Computed values

| formula | symmetry | experiment | method | bulk modulus K [GPa] |
|---|---|---|---|---|
| intermetallic Ti₄Fe₉Ga₃ | Pm3̄m, cubic | - | r2SCAN | 134 |
| MgTiGe₃O₉ | P1̄, triclinic | - | r2SCAN | 202 |
| CuTcO₄ (copper technetium oxide) | P6₃mc, hexagonal | - | r²SCAN+U+rVV10 | 72 |
| KBa3Hf2NbO10 | Amm2 | - | r2SCAN | 115 |
| BaSrCa₅Bi₂SiO₆ | Cmcm, orthorhombic | - | r2SCAN | 54 |
| FeV2O4 | Fd-3m | - | r²SCAN+U | 183 |
| K₂W₃S₄ (potassium tungsten sulfide) | Pm3̄m, cubic | - | r2SCAN | 30 |
| CaHf₂ZrN₄ (calcium hafnium zirconium nitride) | P6₃/mmc, hexagonal | - | r2SCAN | 220 |
| NbNi2Cu | I4/mmm | - | r2SCAN | 212 |
| ScTi3Sn7SbO16 | P1 | - | r2SCAN | 66 |
| BaSrTh₂Sc₄Pt₂Ge₂N₂ | Pmma, orthorhombic | - | r2SCAN | 70 |
| CdZnIn₄Se₄S₄ | P4̄, tetragonal | - | r²SCAN+rVV10 | 37 |
| LiCa₂LaSeS₃ | Pnma, orthorhombic | - | r2SCAN | 44 |
| Mg2CoNiIr2 | Cmcm | - | r2SCAN | 167 |
| intermetallic IrPd₁₂Pt₁₂Cu₇ | P4/mmm, tetragonal | - | r2SCAN | 215 |
| K₆Cu₃MnTa₂Se₄S₈ | Fddd, orthorhombic | - | r2SCAN | 21 |
| Hf₂TaO₂N₃ | Cmcm, orthorhombic | - | r2SCAN | 216 |
| intermetallic BaPdCu | Imma, orthorhombic | - | r²SCAN+rVV10 | 72 |
| LaRh₂B₂ (lanthanum rhodium boride) | I4/mmm, tetragonal | - | PBEsol | 135 |
| CuAlSi₂P₄ | I4̄2m, tetragonal | - | r2SCAN | 103 |
| Zn4Ta2O9 | Pbcn | - | r2SCAN | 171 |
| ZnBe₃Se₃S | Pmn2₁, orthorhombic | - | r²SCAN+rVV10 | 81 |
| KNbO₂ (potassium niobium oxide) | P6̄m2, hexagonal | - | r²SCAN+rVV10 | 158 |
| Li₄Hg₁₆Zn₁₃Mn₂Se₃₂ | Cmm2, orthorhombic | - | r²SCAN+rVV10 | 55 |
| LaWCoNiSi₂ | P3m1, trigonal | - | PBEsol | 155 |
| Sr₂RuTaO₆ (strontium ruthenium tantalum oxide) | P2₁/c, monoclinic | - | r2SCAN | 185 |
| Ag₂TaNbO₆ (silver tantalum niobium oxide) | C2/m, monoclinic | - | r2SCAN | 69 |
| Ni₂Ir₃B₃ (nickel iridium boride) | Imm2, orthorhombic | - | r2SCAN | 304 |
| LiMg₁₁Zn₄Te₁₆ (lithium magnesium zinc telluride) | I4̄2m, tetragonal | - | r2SCAN | 38 |
| CdZn2SiAs2S2 | P-4m2 | - | r2SCAN | 72 |
| calcium-intercalated graphite (CaC₆) | - | bulk modulus = 119 GPa (rhombohedral, 300 K, synchrotron x-ray diffraction in diamond-anvil cell) | r²SCAN+rVV10 | 173 |
| Ag₃VS₄ (silver vanadium sulfide) | P4̄3n, cubic | - | r²SCAN+rVV10 | 65 |